With DFT-PBE, we obtain for CuGaTi2O6 [#146] (-0.8% uniaxial strain along [1-100]) a volume of 10.5 Å³ per atom.

With PET-MAD-S 1.6 (machine-learned potential), we obtain for Cu2TlSe2 [#139] (+1.2% biaxial strain in the (100) plane) a volume of 21.5 Å³ per atom.

Calculations on CsCNS [#62] with DFT-PBEsol yield a volume of 25.6 Å³ per atom. As measured, CsCNS (Pnma) has a volume of 26.31 Å³/atom (diffraction).

With PET-MAD-S 1.6+D3(BJ) (machine-learned potential), we obtain for ordered InSe0.5S0.5 [#6] (Pm order with 50% unlike pairs) a volume of 27.7 Å³ per atom.

Calculations on delta-MoN [#186] (+2% biaxial strain in the (0001) plane) with DFT-PBEsol yield a volume of 10.1 Å³ per atom. Measurements on unstrained MoN (P63mc) find a volume of 10.01 Å³/atom (diffraction).

Calculations on Ti2HfMoSi4 [#25] with vdW-DF-cx yield a volume of 15.5 Å³ per atom.

Calculations on YIn2AlO6 [#146] with DFT-r2SCAN yield a volume of 12.0 Å³ per atom.

With EAM (force field), we obtain for W4Mo3 [#12] a volume of 15.9 Å³ per atom.

Calculations on Zn2GeGa5 [P3m1] with DFT-r2SCAN yield a volume of 19.8 Å³ per atom.

With DFT-PBEsol, we obtain for ordered Hf0.5Ti0.5Si2 [#38] a volume of 15.0 Å³ per atom.

Calculations on tetragonal ThAs2 with DFT-PBEsol yield a volume of 23.3 Å³ per atom. Experimentally, ThAs2 (P4/nmm) has a volume of 23.86 Å³/atom (diffraction).

Calculations on Ba2RuTaO6 [#225] with DFT-r2SCAN yield a volume of 13.4 Å³ per atom.

Calculations on fluorite-type PtGa2 [Fm-3m] with revPBE yield a volume of 18.4 Å³ per atom. When it is measured, the volume is 17.21 Å³/atom (diffraction).

With PBEsol+SOC, we obtain for ThO2 [Fm-3m] a volume of 14.3 Å³ per atom. Experiment gives it a volume of 14.57 Å³/atom (diffraction).

With PET-MAD-S 1.6 (machine-learned potential), we obtain for ordered ZnSe0.25Te0.75 [#160] (+0.75% uniaxial strain along [0001]) a volume of 27.2 Å³ per atom.

With AM05, we obtain for ordered Pt2Ge0.5Si0.5 [#187] (at 2.5 GPa) a volume of 14.6 Å³ per atom.

With MACE-MPA-0 (machine-learned potential), we obtain for Ta3W2Ru5 [#123] a volume of 15.6 Å³ per atom.

With PET-OMat-S+D3(BJ) (machine-learned potential), we obtain for K2Na3Ag3Se4 [#8] a volume of 26.6 Å³ per atom.

Calculations on CdBeSSe [#156] with DFT-PBE yield a volume of 21.4 Å³ per atom.

With MACE-MPA-0 (machine-learned potential), we obtain for Ba3SrNb2O9 [#164] a volume of 16.4 Å³ per atom. As measured, Ba3SrNb2O9 (P63/mmc) has a volume of 16.33 Å³/atom (diffraction).

Calculations on Y2MgSe4 [P3m1] (at 1.5 GPa) with DFT-PBE yield a volume of 32.5 Å³ per atom.

Calculations on BaSrTi2O6 [#8] with SevenNet-0+D3(BJ) (machine-learned potential) yield a volume of 12.6 Å³ per atom.

With MEAM (force field), we obtain for MnNi [Amm2] (+1% uniaxial strain along [010]) a volume of 11.8 Å³ per atom. In experiments on unstrained MnNi (P4/mmm), the volume is 11.89 Å³/atom (diffraction).

Calculations on CoPdSi [P-62m] (spins ferromagnetic) with DFT-PBEsol yield a volume of 12.2 Å³ per atom.